First-principles data

hexagonal Al2CuIr (P63mc, No. 186), +1.2% axial strain in the [1-100] direction
functional: SevenNet-0 (machine-learned potential)
E(ε) − E(0): 0.618 meV per atom
applied uniaxial stress (σ > 0 for tension): 1.108 GPa

hexagonal CuAgLa2Si2 (P-6m2, No. 187), +0.8% axial strain in the [0001] direction
functional: PET-OMat-S (machine-learned potential)
volume per atom: 22.8 A^3/atom

trigonal SnSi11 (P3m1, No. 156), under biaxial strain of -1.5% in the (0001) plane
functional: DFT-r2SCAN
computed energy band gap: 0.00 eV

orthorhombic NiSi (Pnma, No. 62), under biaxial strain of -0.5% in the (001) plane
functional: DFT-PBEsol
computed energy band gap: 0.00 eV
lab value: unstrained NiSi (Pnma): band gap 0 eV (metallic, no gap)

rock-salt ScBi (Fm-3m)
functional: DFT-r2SCAN
volume per atom: 27.2 A^3/atom

monoclinic Pt3Se2Te4 (C2/m, No. 12), C2/m configuration, 50% heteroatomic pairs
functional: DFT (LDA)
remark: doubtful: it includes the strain energy of another functional's geometry
energy relative to the ordered Cm structure: 5.719 meV per atom

trigonal Zn3SSeTe (P3m1, No. 156), under biaxial strain of -3% in the (11-20) plane
functional: DFT-PBE
volume per atom: 23.4 A^3/atom

Zn3S2Te (P3m1)
functional: DFT (LDA)
formation energy per atom: -0.67 eV per atom

monoclinic FeGeSiO6 (P2, No. 3)
functional: DFT-PBEsol
maximum spin magnetic moment on a single atom: 3.010 μB

tetragonal SiO2 (I4/mmm, No. 139), under biaxial strain of +1.5% in the (001) plane
functional: HSE06@PBE
computed Eg^dir: 7.101 eV
lab value: unstrained SiO2 (P42/mnm): optical gap 8.75 eV (single crystal, 290 K, optical absorption threshold)

trigonal PdNa2C2 (P-3m1, No. 164), at 10 gigapascals
functional: BLYP
computed Eg^dir: 1.046 eV
lab value: PdNa2C2 (P-3m1) at ambient pressure: smallest direct gap 2.09 eV (powder, diffuse reflectance)

PtNi3Si4 (Pm), -1.5% biaxial strain in the (001) plane, other dimensions held
functional: revPBE
DOS near EF (about ±0.2 eV): 0.293 states/eV per atom
E(ε) − E(0): 7.693 meV per atom
average in-plane normal stress (+ tensile, − compressive): -6.507 GPa

IrCuAl6 (P-6m2), at 2.5 GPa
functional: DFT-PBEsol
volume per atom: 15.0 A^3/atom

sphalerite (ZnS)
functional: DFT-PBEsol
bulk modulus: 79 GPa
lab value: bulk modulus 77.1 GPa (sphalerite, 298 K, adiabatic, from single-crystal constants)

trigonal BaGeMoO6 (P312, No. 149)
functional: DFT-PBE
Hill-averaged shear modulus GH: 34.49 GPa
E_Hill: 91.89 GPa
elastic stiffness coefficient c11: 191.9 GPa
elastic stiffness coefficient c12: 105.4 GPa
elastic stiffness coefficient c13: 46.89 GPa

tetragonal AgLi5O2S (P4/mmm, No. 123), +0.75% axial strain in the [100] direction
functional: optB88-vdW
electron band mass: 0.96 m0

trigonal Ta2VC3 (P-3m1, No. 164)
functional: DFT-r2SCAN
formation energy per atom: -0.65 eV per atom

tetragonal NbP (I41md, No. 109)
functional: LAK
elastic stiffness coefficient c44: 88.79 GPa
Poisson's ratio νH in the Hill approximation: 0.260
longitudinal sound velocity vl (polycrystalline): 7.160 km/s
vt (polycrystal): 4.078 km/s
θD from the mean sound velocity: 529.5 K
lab value: C44 109 GPa (tetragonal non-centrosymmetric, single crystal, 77 K, ultrasound pulse-echo)

tetragonal Ti2CTe2 (I4/mmm, No. 139), at the lattice parameters of Hf2CTe2
functional: rev-vdW-DF2
average nearest-neighbor distance ⟨dNN⟩: 2.486 angstrom
mean distance between the titanium site and the 2 closest atoms: 2.215 angstrom

orthorhombic IrCo5MoW (Amm2, No. 38)
functional: DFT-r2SCAN
formation energy per atom: 0.00 eV per atom

Hf2WMo3N6 (P3m1)
functional: DFT-r2SCAN
unit-cell parameter a: 2.913 angstrom
c-axis lattice parameter: 17.28 angstrom
ρ: 11.94 g/cc
average nearest-neighbor distance ⟨dNN⟩: 2.201 angstrom
shortest N nearest-neighbour distance: 2.175 angstrom
largest N–ligand distance in the first coordination shell: 2.266 angstrom

HfSeO, 2D form, isotropic in-plane strain of +2%
functional: CHGNet 0.3.0+D3(BJ) (machine-learned potential)
wavenumber of the lowest-lying optical phonon at the Brillouin zone centre (negative if imaginary): 85.30 1/cm

rhombohedral TiNaNBr (R3m, No. 160), under biaxial strain of +3% in the (0001) plane
functional: MACE-MPA-0 (machine-learned potential)
E(ε) − E(0): 15.43 meV per atom
average in-plane normal stress (+ tensile, − compressive): 4.770 GPa

BiSc2N3 (Immm)
functional: DFT-PBE
hole eff. mass (directional harmonic avg.): 0.213 m0
Hill-averaged shear modulus GH: 98.72 GPa
E_Hill: 246.4 GPa